First-principles data

Q: What does DFT-r2SCAN give for a substitutional tellurium impurity at the selenium site (site 2 of 2) in S1 Se3 Zn4 (space group P4̄m2) (on 1 of 12 sublattice sites)?
A: The lattice constant a is 3.982 Å, the length of lattice vector c is 11.22 Å, the average distance from the dopant site to its 4 nearest neighbors is 2.582 Å and the change in average atomic volume is 1.522 %.

Task: estimate the DFT-r2SCAN result for a substitutional palladium impurity at the ruthenium site in Ru1 Ti2 W1 (space group P4/mmm) (10% Pd doping).
Answer: lattice constant a 3.095 Å, length of lattice vector c 6.339 Å, average distance from the dopant site to its 8 nearest neighbors 2.717 Å and change in average atomic volume 0.311 %

Q: What does r2SCAN+D3(BJ) give for a substitutional iodine impurity at the selenium site (site 1 of 8) in Hf3 S2 Se8 Ta2 (space group P1) (on 1 of 16 sublattice sites)?
A: The lattice constant a is 3.631 Å, the b is 9.000 Å, the length of lattice vector c is 11.41 Å, the average distance from the dopant site to its 3 nearest neighbors is 2.979 Å and the change in average atomic volume is 2.899 %.

Task: estimate the DFT-r2SCAN result for Ti2Co3Si (space group P63/mmc).
Answer: lattice constant a 4.784 Å, length of lattice vector c 7.296 Å, density ρ 6.904 g/cm³, mean NN distance 2.419 Å and minimum distance between any two atoms 2.309 Å

Task: estimate the DFT-r2SCAN result for a substitutional bromine impurity at the tellurium site in chalcopyrite CuInTe₂ (on 1 of 16 sublattice sites).
Answer: lattice constant a 6.251 Å, length of lattice vector c 12.52 Å, average distance from the dopant site to its 4 nearest neighbors 2.837 Å and change in average atomic volume 0.790 %

Task: estimate the DFT-r2SCAN result for a substitutional copper impurity at the gold site in Au2 Ba1 Sn1 (space group P6₃/mmc) (25% Cu doping).
Answer: lattice constant a 4.686 Å, length of lattice vector c 11.53 Å, average distance from the dopant site to its 10 nearest neighbors 3.118 Å and change in average atomic volume -1.608 %

Q: What does DFT-r2SCAN give for Cl2 H2 Mn1 O1 (space group Pnma)?
A: The lattice constant a is 9.013 Å, the b is 3.688 Å and the length of lattice vector c is 11.51 Å.
Experimentally, it has a = 9.034, b = 3.687, c = 11.536 Å (298 K, diffraction, on the paper's own axes).

Q: What does DFT-PBEsol give for Cu1 Ga2 Ir4 Ni1 (space group P4/mmm)?
A: The lattice constant a is 4.201 Å and the length of lattice vector c is 5.944 Å.

Q: What does DFT-r2SCAN give for Ta substituting for Cu in CuBS2 (space group I-42d) (1 in 8)?
A: The lattice constant a is 5.007 Å, the length of lattice vector c is 9.137 Å, the average distance from the dopant site to its 4 nearest neighbors is 2.321 Å and the change in average atomic volume is 1.814 %.

Task: estimate the DFT-PBEsol result for a substitutional rhodium impurity at the tantalum site in Ta1 Te4 (space group C2/c) (on 1 of 6 sublattice sites).
Answer: lattice constant a 9.282 Å, b 9.191 Å, length of lattice vector c 6.801 Å, average distance from the dopant site to its 8 nearest neighbors 2.794 Å and change in average atomic volume 0.620 %

Task: estimate the DFT-PBEsol result for Pb4 S3 Se3 Sn2 (space group P1).
Answer: lattice constant a 4.197 Å, b 7.288 Å and length of lattice vector c 11.14 Å

Q: What does DFT-r2SCAN give for a substitutional carbon impurity at the nitrogen site in N1 O1 Y2 (space group R3̄m) (on 1 of 7 sublattice sites)?
A: The lattice constant a is 3.434 Å, the length of lattice vector c is 16.85 Å, the average distance from the dopant site to its 6 nearest neighbors is 2.404 Å and the change in average atomic volume is 0.998 %.

Task: estimate the DFT-r2SCAN result for a substitutional gallium impurity at the germanium site in Cu1 Ge1 P1 S1 (space group R3m) (on 1 of 13 sublattice sites).
Answer: lattice constant a 3.743 Å, length of lattice vector c 18.48 Å, average distance from the dopant site to its 4 nearest neighbors 2.347 Å and change in average atomic volume -0.152 %

Q: What does DFT-r2SCAN give for a substitutional bromine impurity at the selenium site in rock-salt SnSe (space group Fm3̄m) (on 1 of 16 sublattice sites) (remark: doubtful: the cells may differ in a second way, such as a distortion that only some of them made, so their differences needn't come from the stated change)?
A: The lattice constant a is 6.125 Å, the average distance from the dopant site to its 6 nearest neighbors is 3.216 Å and the change in average atomic volume is 5.111 %.

Task: estimate the DFT-r2SCAN result for a substitutional boron impurity at the carbon site (next to 6 Ta) in C5 Mo1 Ta2 Zr2 (space group Cm) (on 1 of 15 sublattice sites).
Answer: lattice constant a 5.568 Å, b 3.216 Å, length of lattice vector c 13.22 Å, average distance from the dopant site to its 6 nearest neighbors 2.271 Å and change in average atomic volume 0.559 %

Task: estimate the DFT-r2SCAN result for Zn substituting for Ti (12-fold site) in Ti5Te4 (space group I4/m) (1 in 15).
Answer: lattice constant a 10.14 Å, length of lattice vector c 3.809 Å, average distance from the dopant site to its 12 nearest neighbors 2.908 Å and change in average atomic volume 0.208 %

Task: estimate the DFT-PBEsol result for a substitutional zinc impurity at the niobium site in K1 Nb1 O3 (space group Pm) (on 1 of 8 sublattice sites).
Answer: lattice constant a 3.996 Å, b 3.996 Å, length of lattice vector c 4.024 Å, average distance from the dopant site to its 6 nearest neighbors 2.070 Å and change in average atomic volume -0.116 %

Task: estimate the DFT-PBEsol result for a substitutional gold impurity at the titanium site in C1 Ti2 (space group I4₁/amd) (on 1 of 16 sublattice sites).
Answer: lattice constant a 6.039 Å, length of lattice vector c 8.526 Å, average distance from the dopant site to its 3 nearest neighbors 2.367 Å and change in average atomic volume -0.460 %

Task: estimate the DFT-r2SCAN result for Zr substituting for Sc in ScO2 (space group C2/m) (1 in 8).
Answer: lattice constant a 6.675 Å, b 3.383 Å, length of lattice vector c 5.732 Å, average distance from the dopant site to its 7 nearest neighbors 2.149 Å and change in average atomic volume 1.679 %

Q: What does DFT-r2SCAN give for Si2 Sn1 (space group P2/m)?
A: The lattice constant a is 7.129 Å, the b is 4.122 Å and the length of lattice vector c is 10.06 Å.

Q: What does r2SCAN+D3(BJ) give for Ta2W3S10 (space group P1)?
A: The lattice constant a is 3.237 Å, the b is 6.352 Å and the length of lattice vector c is 14.13 Å.

Task: estimate the DFT-r2SCAN result for O5 Ru2 (space group C2/c).
Answer: lattice constant a 12.19 Å, b 4.675 Å and length of lattice vector c 5.261 Å

Q: What does DFT-PBEsol give for a substitutional silicon impurity at the aluminum site (5-fold site) in Al3 Ca2 Mg1 Zn4 (space group C222) (on 1 of 9 sublattice sites)?
A: The lattice constant a is 5.926 Å, the b is 5.943 Å, the length of lattice vector c is 11.07 Å, the average distance from the dopant site to its 5 nearest neighbors is 2.478 Å and the change in average atomic volume is -0.873 %.

Q: What does DFT-r2SCAN give for a substitutional manganese impurity at the tungsten site in Ca1 O4 W1 (space group C2/c) (on 1 of 4 sublattice sites)?
A: The lattice constant a is 7.347 Å, the b is 11.44 Å, the length of lattice vector c is 5.197 Å, the average distance from the dopant site to its 4 nearest neighbors is 1.648 Å and the change in average atomic volume is -0.928 %.

Task: estimate the DFT-r2SCAN result for Fe substituting for Pd (next to 8 Mg, 1 Ni and 5 Pd) in Mg5Pd4Ni (space group P4/mmm) (1 in 16).
Answer: lattice constant a 3.040 Å, length of lattice vector c 16.55 Å, average distance from the dopant site to its 14 nearest neighbors 2.906 Å and change in average atomic volume 0.094 %

Task: estimate the DFT-PBEsol result for Ag1 O4 Sr1 V1 (space group P2₁/m).
Answer: lattice constant a 5.675 Å, b 6.155 Å and length of lattice vector c 6.605 Å

Task: estimate the DFT-PBEsol result for a substitutional gallium impurity at the silicon site (4-fold site) in Pt2 Pu1 Si2 (space group P4/nmm) (12.5% Ga doping) (remark: not the ground state).
Answer: lattice constant a 4.163 Å, length of lattice vector c 9.923 Å, average distance from the dopant site to its 4 nearest neighbors 2.485 Å and change in average atomic volume 0.667 %

Task: estimate the DFT-r2SCAN result for In1 Mg2 Ni3 (space group P6₃/mmc).
Answer: lattice constant a 5.101 Å and length of lattice vector c 7.941 Å

Task: estimate the DFT-HSE06 result for As2 Ba3 Bi1 Na3 (space group P6̄2m).
Answer: lattice constant a 8.275 Å, length of lattice vector c 4.892 Å, density ρ 4.807 g/cm³, mean NN distance 3.264 Å and minimum distance between any two atoms 3.154 Å

Task: estimate the DFT-r2SCAN result for a substitutional cobalt impurity at the nickel site (site 1 of 3) in Fe5 Mn1 Ni6 (space group P4/mmm) (16.7% Co doping).
Answer: lattice constant a 2.638 Å, length of lattice vector c 19.85 Å, average distance from the dopant site to its 12 nearest neighbors 2.499 Å and change in average atomic volume 1.452 %

Q: What does r2SCAN+D3(BJ) give for a substitutional vanadium impurity at the molybdenum site (next to 6 S) in Mo3 Re1 S6 Se2 (space group Imm2) (on 1 of 6 sublattice sites)?
A: The lattice constant a is 3.210 Å, the b is 25.00 Å, the length of lattice vector c is 5.524 Å, the average distance from the dopant site to its 6 nearest neighbors is 2.359 Å and the change in average atomic volume is -0.646 %.

Q: What does DFT-r2SCAN give for a substitutional antimony impurity at the hafnium site in Hf1 Ni2 Si2 (space group I4/mmm) (on 1 of 5 sublattice sites)?
A: The lattice constant a is 3.782 Å, the length of lattice vector c is 9.558 Å, the average distance from the dopant site to its 16 nearest neighbors is 2.998 Å and the change in average atomic volume is 2.438 %.